Compound, Symmetry, Functional, Result, experimental value
Mn₂SiON₂, Cmc2₁, r2SCAN+rVV10, largest atomic moment 3.74 μB; magnetisation 0.00 T; lead of parallel spins over the best other order -304 meV per magnetic atom, -
Ra₂MgSi₂O₇, P4̄2₁m, r2SCAN meta-GGA, density 5.57 g/cm³; energy above competing phases 15 meV/atom; cohesive energy 5.97 eV/atom, -
SrCa₂MoO₆, P1̄, r2SCAN meta-GGA, magnetic moment 0.00 μB/atom, -
A15 V₃Sb, -, DFT-LDA, volume 14.1 Å³/atom, volume 14.71 Å³/atom (diffraction)